- tetragonal ordered Mg0.5Cd0.5S (No. 115): r2SCAN meta-GGA B0 60 GPa
- HoPd2Al3 (P6/mmm): r2SCAN meta-GGA atomic volume 17.3 Å^3/atom
- monoclinic ZrSnTe4 (No. 10): r2SCAN meta-GGA atomic volume 34.0 Å^3/atom
- rhombohedral ScInSe2 (No. 166): HSEsol enthalpy of formation -1.34 eV atom⁻¹
- orthorhombic CuPdS2 (No. 53), Vac_S[0], S-rich limit: r2SCAN meta-GGA formation energy 2.28 eV
- ilmenite-type ZnSnO3 (No. 148): HSE06 hybrid DFT computed smallest direct band-gap energy Eg,dir 3.48 eV; vs observed: optical gap = 3.7 eV (at an unstated temperature, by optical absorption)
- tetragonal CsLiTeO4 (No. 82): r2SCAN meta-GGA modulus of rigidity 10 GPa, modulus of elasticity 27 GPa
- cubic Co10GaB3 (No. 225): r2SCAN meta-GGA B0 228 GPa